| formula | space group | system | theory | remark | result | observed |
|---|---|---|---|---|---|---|
| Re₃P | I-42m | - | PBEsol | - | formation energy -0.09 eV per atom | - |
| WSeTe | - | ultrathin sheet, both in-plane lattice constants changed by -1% | PBE | - | hole mass (harmonic mean over directions) 0.553 m_e; energy relative to the unstrained cell 2.635 meV/atom; mean in-plane stress, positive in tension -1.264 N/m | - |
| In3P2As | I-4m2 | - | PET-OMat-S (machine-learned potential) | - | volume 27.5 Å³ per atom | - |
| SiC (silicon carbide) | P-6m2 | under uniaxial strain of -2% in the [1-100] direction | GW (G0W0 from PBEsol) | - | calculated smallest direct gap 2.734 eV | unstrained SiC (3C, F-43m): smallest direct gap 6.0 eV (298 K) |
| CdS (cadmium sulphide) | P6₃mc | under uniaxial strain of -1.5% in the [0001] direction | HSE06@PBE | - | calculated band gap 2.04 eV | unstrained CdS (β, zincblende, F-43m): band gap 2.5 eV |
| HfTiSi₂ | P2₁/m | - | PET-OMAD-S (machine-learned potential) | - | volume 15.7 Å³ per atom | - |
| AlAs (aluminum arsenide) | F-43m | at the lattice parameters of AlP | RPBE+D4 | - | mean electronic relative permittivity 8.727; long-wavelength refractive index (mean over directions) 2.954; birefringence (extraordinary less ordinary index) 0.000 | unstrained AlAs (zincblende, F-43m): electronic permittivity 8.18, refractive index 3.3 (wavelength between 540 and 590 nm) |
| Sb₂As₂Se₃Te₃ | Pm | - | HSE06@PBE | - | calculated smallest direct gap 0.623 eV | - |
| In₂Al₂SbAs₃ | R3m | - | PET-OMAD-S (machine-learned potential) | - | bulk modulus 54 GPa | - |
| InS (indium monosulfide) | - | ultrathin sheet, both in-plane lattice constants changed by +1% | r²SCAN | - | mean electron effective mass 0.39 electron masses | - |
| hexagonal lithium peroxide | P6₃/mmc | - | PBE | - | calculated smallest direct gap 2.247 eV | optical gap 3.0 eV (powder, 295 K, UV/Vis diffuse reflectance) |
| GePb₂C₃ | P3m1 | - | rev-vdW-DF2 | - | volume 15.7 Å³ per atom | - |
| H₂CdGeO₄ | Pm | biaxially strained by -1% in the (001) plane | r²SCAN | - | calculated smallest direct gap 2.134 eV | - |
| spinel nickel germanate | - | (001) plane strained biaxially by +1.5%, remaining dimensions unchanged | r²SCAN | - | calculated band gap 2.06 eV | - |
| CuCr2O4 | Fd-3m | - | r²SCAN | - | largest spin moment on one atom 2.810 μB | CuCr2O4 (Fddd): ordered moment 2.61 μB (for Cr, 2 K, neutron powder diffraction) |
| Sr₂HfTiO₆ | P4/mbm | - | rSCAN | doubtful | mean electron effective mass 0.69 electron masses | - |